r²SCAN gives V₂WGe₆ (space group C222) a density of states within about 0.2 eV of the Fermi level of 0.462 states/eV per atom.
PBEsol predicts that CsHgF3 (space group Pm-3m) (on the lattice of CsPbF3) has a shear modulus (Hill average) of 11.90 GPa, a Young's modulus (Hill average) of 30.71 GPa, an elastic constant C11 of 39.76 GPa, an elastic constant C12 of 16.68 GPa and an elastic constant C44 of 12.15 GPa.
PBE predicts that NbP (space group I41md) has a bulk modulus of 188 GPa. Experiment gives NbP (I41md) a bulk modulus of 207 GPa (synchrotron XRD in a diamond anvil cell).
PBEsol gives NaYAsBr (space group P4/mmm) (-1% biaxial strain in the (001) plane) a lattice constant a of 4.003 Å, a lattice constant c of 5.995 Å, a density of 4.610 g/cm³, a mean distance to the nearest neighbour of 2.831 Å, a shortest distance from Na to its first shell of neighbours of 2.831 Å and a longest distance from Na to its first shell of neighbours of 2.997 Å.
SevenNet-l3i5 (machine-learned potential) predicts that Ni₂Cu₂N (space group P4/mmm) (+0.8% uniaxial strain along [110]) has an energy relative to the unstrained cell of 0.165 meV/atom and a uniaxial stress, positive in tension of 0.617 GPa.
rigid-ion Morse (force field) gives Sr₄ZrO₆ (space group R-3c) a lowest optical phonon at the zone centre (negative if imaginary) of 54.99 cm⁻¹.
PBE gives TiNbMo₂ (space group C2/m) (+3% shear strain between [001] and [010]) a mean distance to the nearest neighbour of 2.702 Å, a shortest distance from Ti to its first shell of neighbours of 2.702 Å and a longest distance from Ti to its first shell of neighbours of 3.247 Å.
PBEsol predicts that Ga₂AlN₃ (space group P6₃mc) has a hole mass (harmonic mean over directions) of 0.587 m_e.
LDA predicts that GeSn₃S₇Se (space group P3m1) (remark: doubtful: the gap is so narrow that the bands may be inverted) has a hole mass (harmonic mean over directions) of 0.851 m_e.
LDA predicts that V₂SSeTe₂ (space group Cm) (remark: doubtful: it includes the strain energy of another functional's geometry) has a formation energy of -0.56 eV/atom.
PET-OMAD-S (machine-learned potential) gives ordered Mo₀.₅W₀.₅N (space group P3m1) (+0.5% biaxial strain in the (10-10) plane) a volume of 9.9 Å³/atom.
PBEsol gives ordered Sc₀.₈Ga₀.₂N (space group C2/m) an electron effective mass of 0.29 m_e.
PBE+D3(BJ) gives SiS₂ (space group P2₁/c) a static dielectric constant of 6.2.
optB88-vdW predicts that La₂LuAlO₆ (space group C2/m) (-2.4% uniaxial strain along [010]) has a calculated band gap of 3.79 eV.
rigid-ion Morse (force field) gives Ba2ZrTiO6 (space group P4/mmm) (+1% uniaxial strain along [110]) an energy relative to the unstrained cell of 1.047 meV/atom and a uniaxial stress, positive in tension of 2.413 GPa.
MACE-MPA-0+D3(BJ) (machine-learned potential) predicts that Al₄TeSe₂S (space group P3m1) (on the lattice of Ga4TeSe2S) has a shear modulus (Hill average) of 12.62 GPa, a Young's modulus (Hill average) of 32.38 GPa, an elastic constant C11 of 61.34 GPa, an elastic constant C12 of 21.33 GPa, an elastic constant C13 of 17.03 GPa and an elastic constant C33 of 22.34 GPa.
PBE predicts that CoNi₃Si₄ (space group R3) (+6.75% shear strain between [0001] and [11-20]) has a mean distance to the nearest neighbour of 2.336 Å, a shortest distance from Si to its first shell of neighbours of 2.319 Å and a longest distance from Si to its first shell of neighbours of 2.865 Å.
r²SCAN gives KLaZr₂O₆ (space group I-42m) (+2.4% biaxial strain in the (001) plane, other dimensions held) (remark: doubtful: two programs disagree under PBEsol) an energy relative to the unstrained cell of 16.55 meV/atom.
PBE+D3(BJ) predicts that Al2Se2Te (space group R3m) has a volume of 22.7 Å³/atom.
PBEsol predicts that K3TaNb2O9 (space group P4mm) has a hole mass (harmonic mean over directions) of 1.596 m_e.
GW (G0W0 from PBE) gives CuAu-ordered AlGaAs2 (space group P-4m2) (+0.5% uniaxial strain along [100]) a calculated smallest direct gap of 1.923 eV.
PET-MAD-S 1.6 (machine-learned potential) predicts that Ag2MgGeS4 (space group I-4) has a bulk modulus of 55 GPa.
PBE+D3(BJ) predicts that CaBiS₂F (space group P4/nmm) (on the lattice of SrBiS2F) (remark: doubtful) has a mean electronic relative permittivity of 12.02 and a long-wavelength refractive index (mean over directions) of 3.467.
rSCAN predicts that L10 FeNi (space group P4/mmm) (+1% biaxial strain in the (001) plane) has a density of states within about 0.2 eV of the Fermi level of 0.629 states/eV per atom, a mean Fermi velocity of 5.093 10⁵ m/s, a spin polarisation near the Fermi level of -57.75 %, a largest spin moment on one atom of 2.923 μB, an energy relative to the unstrained cell of 1.724 meV/atom and a mean in-plane stress, positive in tension of 2.389 GPa. In experiments on unstrained Fe0.5Ni0.5 (alloy, Fm-3m), the ordered moment is 2.54 μB (single crystal, for Fe, 300 K, disordered, neutron scattering).
PBE gives Pb₂SnSe₃ (space group P-3m1) (remark: without LO-TO splitting) a highest zone-center phonon of 147 cm-1.
LDA predicts that Cu₂In₃Sn (space group Amm2) (at 1.5 GPa) has a volume of 19.4 Å³/atom.
PBEsol gives MnN₂O₆ (space group Pa-3) a hole mass (harmonic mean over directions) of 3.583 m_e and a largest spin moment on one atom of 4.488 μB.
rVV10 predicts that MoSTe (space group P3m1) (-2% biaxial strain in the (0001) plane) has a calculated band gap of 0.00 eV.
r²SCAN gives Na₂GaBC₂ (space group P-6m2) a calculated band gap of 0.00 eV.
PET-OMat-S (machine-learned potential) gives HfVMn (space group Imma) (-2% uniaxial strain along [001]) a volume of 15.1 Å³/atom.
SevenNet-l3i5 (machine-learned potential) predicts that TlO₄Cl (space group F-43m) has a formation energy of -0.25 eV/atom. When TlO4Cl (orthorhombic, Pnma) is measured, the formation enthalpy is -138 kJ/mol, or -0.238 eV/atom (298 K).
LDA predicts that Ti₄ZnSnN₂ (space group P-6m2) (+1% biaxial strain in the (0001) plane, other dimensions held) has a mean distance to the nearest neighbour of 2.257 Å, a shortest distance from N to its first shell of neighbours of 2.058 Å and a longest distance from N to its first shell of neighbours of 2.083 Å.